WMoRu2 [Cmmm]
functional: DFT-LDA
electronic density of states near the Fermi level (within about 0.2 eV): 0.982 states/eV per atom
mean Fermi velocity ⟨vF⟩: 5.265 10⁵ m/s

tetragonal Y2ZnIn [P4/mmm, #123]
functional: MACE-MPA-0 (machine-learned potential)
bulk elastic modulus: 58 GPa

K6S2Se [I4/mmm]
functional: PBEsol+D3
theoretical direct band gap: 2.257 eV

orthorhombic Zr2W2C3 [Imm2, #44]
functional: PET-OMat-S (machine-learned potential)
Hill-averaged shear modulus GH: 145.0 GPa
E_Hill: 362.7 GPa
VRH Poisson's ratio: 0.251
aggregate compressional wave velocity VP: 6.367 km/s
vt (polycrystal): 3.670 km/s
ΘD (elastic): 517.0 K

monoclinic Cs3BS2O [Pm, #6]
functional: r2SCAN meta-GGA
relative permittivity εr (electronic contribution, averaged over directions): 2.251
n∞ (orientational average): 1.500

rhombohedral Al2AsSb [R3m, #160]
functional: GGA-PBEsol
remark: doubtful
relative permittivity εr (electronic contribution, averaged over directions): 10.98
average lattice thermal conductivity at 300 K: 25.93 W m-1 K-1
κL perpendicular to c at 300 K: 29.67 W m-1 K-1
phonon thermal conductivity along the c-axis at 300 K: 18.44 W m-1 K-1
directionally averaged lattice thermal conductivity at 300 K without isotope scattering: 26.19 W m-1 K-1
n∞ (orientational average): 3.313

L12 MnNi3 [Pm-3m, #221], -1% uniaxial deformation along [110]
functional: MVS
magnetic moment: 1.40 μ_B/atom
experimental value: unstrained MnNi3 (Cu3Au type, Pm-3m): saturation moment per atom 1.1 μB (0 K, ordered state)

Pt2Mo-type MoNi2 [Immm], -4.5% biaxial strain in the (001) plane
functional: r2SCAN meta-GGA
longest Mo bond length in the first coordination shell: 2.613 angstrom
lattice strain Δd/d0 of the (001) planes: 4.629 %

monoclinic YInSc2Ga2N6 [Cm, #8]
functional: GGA-PBEsol
static k value: 28.2

monoclinic SrCaTi2SnO8 [Cm, #8]
functional: rigid-ion Morse (force field)
remark: doubtful: the cell and its end members may not have kept one structure
E_mix (ref. Ca2Ti2SnO8 and Sr2Ti2SnO8, both C2/m): 9.202 meV per atom

rhombohedral InGa4N3Sb2 [R3m, #160]
functional: HSE06 hybrid DFT
average volume per atom: 17.6 Å³/atom

trigonal V2PdAuS4 [P-3m1, #164]
functional: GGA-PBEsol
remark: doubtful
resistivity ρ at 300 K: 75.2 μΩ cm

tetragonal AgAu5Cd2 [I4/mmm, #139]
functional: r2SCAN meta-GGA
lowest optical-branch frequency at the BZ center (negative for an imaginary mode): 43.99 1/cm

tetragonal indium vanadate [I4_1/amd, #141]
functional: PET-MAD-S 1.6 (machine-learned potential)
average volume per atom: 12.2 Å³/atom
experimental value: InVO4 (Cmcm): volume 13.53 Å³/atom (diffraction)

InScO3 [R32]
functional: r2SCAN meta-GGA
lowest optical-branch frequency at the BZ center (negative for an imaginary mode): 161.7 1/cm
average lattice thermal conductivity at 300 K: 10.59 W m-1 K-1
κL perpendicular to c at 300 K: 10.65 W m-1 K-1
phonon thermal conductivity along the c-axis at 300 K: 10.45 W m-1 K-1
directionally averaged lattice thermal conductivity at 300 K without isotope scattering: 10.59 W m-1 K-1

rhombohedral SnSiGe2 [R3m, #160]
functional: GAM
electronic density of states near the Fermi level (within about 0.2 eV): 0.047 states/eV per atom

orthorhombic YNaSSe [Cmmm, #65]
functional: HSE06 hybrid DFT
theoretical direct band gap: 2.584 eV

tetragonal MgCdGe2As4 [I-4, #82]
functional: r2SCAN meta-GGA
average volume per atom: 24.9 Å³/atom

rhombohedral NaMg2Cd2P3 [R-3m, #166]
functional: DFT-LDA
remark: doubtful
CBM effective mass: 0.32 m_e

rhombohedral SrPdPt3Ag [R3m, #160]
functional: WC
remark: doubtful: it includes the strain energy of another functional's geometry
ΔHf: -0.41 eV/atom

VGe2 [Fddd]
functional: GGA-PBEsol
electronic density of states near the Fermi level (within about 0.2 eV): 0.735 states/eV per atom

orthorhombic Cd4SnS3Se2 [Imm2, #44], constrained to the Pb4SnS3Se2 lattice
functional: GGA-PBEsol
remark: without LO-TO splitting
highest-frequency Γ mode without LO–TO splitting: 241 1/cm

monoclinic Sc2LaBiO6 [Cc, #9]
functional: GGA-PBEsol
ΔHf: -3.00 eV/atom

orthorhombic RbLiBr2 [Immm, #71]
functional: vdW-DF2
ΘD (elastic): 154.2 K